First-principles data

Formula & Symmetry & System & Theory & Volume [Å³/atom] & experiment \\
\hline
AlZnCa & C2/m & - & DFT-HSE06 & 22 & - \\
Ni$_{2}$W & Cmcm & - & mBEEF & 12 & - \\
wurtzite CdS & P63mc & +1.5% biaxial strain in the (0001) plane & Stillinger-Weber (force field) & 25 & unstrained CdS (P63mc): volume 25.12 Å³/atom (diffraction) \\
ordered Ge$_{0.5}$Si$_{0.5}$C & P$\bar{4}$m2 & at p = 8 GPa & DFT-r2SCAN & 11 & - \\
ordered Hg$_{0.25}$Zn$_{0.75}$Te$_{0.25}$S$_{0.75}$ & Cm & - & PET-OMAD-S (machine-learned potential) & 23 & - \\
Zn$_{2}$Ni$_{2}$WTi & P$\bar{3}$m1 & - & MS0 & 13 & - \\
ordered In$_{0.8}$Al$_{0.2}$P$_{0.8}$Sb$_{0.2}$ & Imm2 & [010] axis strained uniaxially by +0.75% & r2SCAN+rVV10 & 26 & - \\
Ca2SiGeO6 & Pmc21 & - & MACE-MPA-0 (machine-learned potential) & 13 & - \\
Rb$_{2}$CsPF$_{6}$ & R3 & - & DFT-HSE06 & 22 & - \\
Mg$_{4}$SrSO$_{4}$ & C2/m & - & DFT-r2SCAN & 13 & - \\
zinc-blende gallium arsenide & - & - & Tersoff (force field) & 23 & volume 22.59 Å³/atom (diffraction) \\
ordered LaTa$_{0.5}$Nb$_{1.5}$Ru$_{3}$ & I4mm & - & BEEF-vdW & 18 & - \\
CsLiSnBr5Cl & P1 & - & DFT-PBEsol & 36 & - \\
sudovikovite (platinum diselenide) & - & [11$\bar{2}$0] axis strained uniaxially by +1% & r2SCAN+D3(BJ) & 21 & unstrained PtSe2 (P-3m1): volume 20.18 Å³/atom (diffraction) \\
MoNb$_2$CN$_2$ & I4/mmm, No. 139 & - & r2SCAN-L & 11 & - \\
ordered Mg$_{0.5}$Cd$_{0.5}$Se$_{0.75}$Te$_{0.25}$ & Cm & - & r2SCAN+SOC & 23 & - \\
D022 niobium trialuminide & - & [100] axis strained uniaxially by -1.5% & DFT-PBEsol & 16 & - \\
MoHf & Cmm2 & - & DFT-r2SCAN & 18 & - \\
In3Sn2 & P-3m1 & - & MACE-MPA-0 (machine-learned potential) & 30 & - \\
AuAgRh$_{4}$La$_{4}$ & C2/m & - & PET-OMat-S (machine-learned potential) & 24 & - \\
Cd$_{3}$Se$_{2}$Te & P3m1 & - & WC & 30 & - \\
D0a Cu$_{3}$Ti & - & [100] axis strained uniaxially by -1.5% & DFT-HSE06 & 13 & - \\
ordered Hf$_{0.5}$Zr$_{0.5}$SnTe$_{4}$ & I$\bar{4}$m2 & - & r2SCAN+SOC & 35 & - \\
Zn$_{5}$MgTe$_{6}$ & P3m1 & -0.8% (10$\bar{1}$0) biaxial strain & DFT-r2SCAN & 29 & - \\